Computed values

| compound | symmetry | system | theory | result | measured |
|---|---|---|---|---|---|
| BaEu2ZnO5 | Pnma | - | r²SCAN0 | computed band gap 4.48 eV | - |
| half-Heusler titanium cobalt antimonide | #216 | - | GGA-PBEsol | isotropic shear modulus 82.4 GPa; isotropic Young's modulus 210 GPa; isotropic Poisson's ratio 0.277; elastic constant C11 287 GPa; elastic constant C12 92.4 GPa; elastic constant C13 92.4 GPa | Young's modulus = 196 GPa (sound velocities) |
| Ir2S3 | Pbcn | - | r²SCAN | lattice constant a 8.507 Å; lattice constant b 6.030 Å; lattice constant c 6.172 Å | - |
| B20 manganese monosilicide | #198 | - | vdW-DF2 | volume 12.2 Å³ per atom | volume = 11.84 Å³/atom (diffraction) |
| intermetallic GdPdBi | #216 | - | optB88-vdW | energy of formation -0.95 eV per atom | - |
| alpha-ferric oxide | #167 | - | HSE06+D3 | bulk modulus 227 GPa | bulk modulus = 231 GPa (powder, X-ray diffraction under hydrostatic compression below 30 kbar) |
| luberoite (Pt$_{5}$Se$_{4}$) | - | - | r²SCAN+D4 | volume 18.6 Å³ per atom | volume = 18.35 Å³/atom (diffraction) |
| Heusler Co$_{2}$TiSn | - | - | PBE+D3 | net moment 0.50 μB per atom | saturation moment per atom = 0.49 μB |
| zircon lutetium orthovanadate | - | - | vdW-DF3-opt2 | lattice constant a 7.034 Å; lattice constant c 6.223 Å | a = 7.024, c = 6.229 Å (single crystal, 296 K, single-crystal XRD) |
| NiTa2O6 | P42/mnm | - | revPBE | static permittivity 36.6 | static permittivity = 25 (ceramic, at microwave frequency) |
| Cs$_{2}$HgSn$_{3}$S$_{8}$ (cesium mercury tin sulfide) | #19 | after r2SCAN+rVV10 structural relaxation | DD-RSH-CAM with spin-orbit coupling | computed band gap 3.36 eV | band gap = 2.72 eV (orthorhombic) |
| monazite-type strontium chromate | - | - | r²SCAN+D3 | lattice constant a 6.707 Å; lattice constant b 7.360 Å; lattice constant c 8.567 Å; cell angle β 126.72 degrees | a = 7.065, b = 7.376, c = 6.741 Å (monazite-type, P21/n setting, powder XRD, on the paper's own axes) |